DFT results

PBEsol run on FeNiB2 (Pmn21), (010) surface, 10.2 Å film (remark: doubtful) finished: density of states within about 0.2 eV of the Fermi level = 0.665 states/eV per atom
PBE run on (100) orthorhombic VTiO4 surface (Cmmm), thickness t = 12.9 Å finished: density of states within about 0.2 eV of the Fermi level = 0.278 states/eV per atom, spin polarisation near the Fermi level = 99.55 %, largest spin moment on one atom = 0.946 μB
r²SCAN run on epsilon-Cu3Sn (Pmmn), (100) surface, 4.3 Å film finished: density of states within about 0.2 eV of the Fermi level = 0.485 states/eV per atom
PBE run on (001) orthorhombic NiGe surface, thickness t = 8.6 Å (remark: doubtful) finished: density of states within about 0.2 eV of the Fermi level = 0.484 states/eV per atom
PBE run on (111) face-centered cubic Pd surface, thickness t = 4.5 Å finished: density of states within about 0.2 eV of the Fermi level = 2.486 states/eV per atom
PBEsol run on B2 AlFe finished: density of states within about 0.2 eV of the Fermi level = 1.071 states/eV per atom, mean Fermi velocity = 3.213 10⁵ m/s, spin polarisation near the Fermi level = -72.64 %, largest spin moment on one atom = 0.734 μB; vs lab value: ordered moment = 0 μB (for Fe)
PBE run on marcasite LiO2 finished: density of states within about 0.2 eV of the Fermi level = 0.621 states/eV per atom
PBEsol run on rhombohedral La2SbBi (R-3m) finished: density of states within about 0.2 eV of the Fermi level = 0.161 states/eV per atom, mean Fermi velocity = 5.114 10⁵ m/s
PW91 run on tetragonal rutile VO2 finished: density of states within about 0.2 eV of the Fermi level = 0.801 states/eV per atom
PBE+D2 run on rhombohedral NbSSe (R3m), 2D form, N = 3 layers finished: density of states within about 0.2 eV of the Fermi level = 0.888 states/eV per atom
PBEsol run on (100) tetragonal ordered Si1.5Ge0.5C surface (I-4m2), thickness t = 6.5 Å finished: density of states within about 0.2 eV of the Fermi level = 0.204 states/eV per atom
LDA run on 1T-VS2 (P-3m1) finished: density of states within about 0.2 eV of the Fermi level = 0.655 states/eV per atom, mean Fermi velocity = 3.583 10⁵ m/s
revPBE run on CoGa, (110)-oriented film, t ≈ 12 Å, outermost Ga atoms replaced with Ti finished: density of states within about 0.2 eV of the Fermi level = 0.837 states/eV per atom
PBE run on (100) tetragonal ordered In0.6Ga0.4 surface (I4/mmm), thickness t = 5.1 Å (remark: doubtful) finished: density of states within about 0.2 eV of the Fermi level = 0.533 states/eV per atom
r²SCAN run on (10-10) rhombohedral Ti2CN surface (R-3m), thickness t = 3.5 Å finished: density of states within about 0.2 eV of the Fermi level = 0.333 states/eV per atom
PBEsol run on MoSi2-type Hf2Cu (I4/mmm), (100) surface, 6.3 Å film finished: density of states within about 0.2 eV of the Fermi level = 1.138 states/eV per atom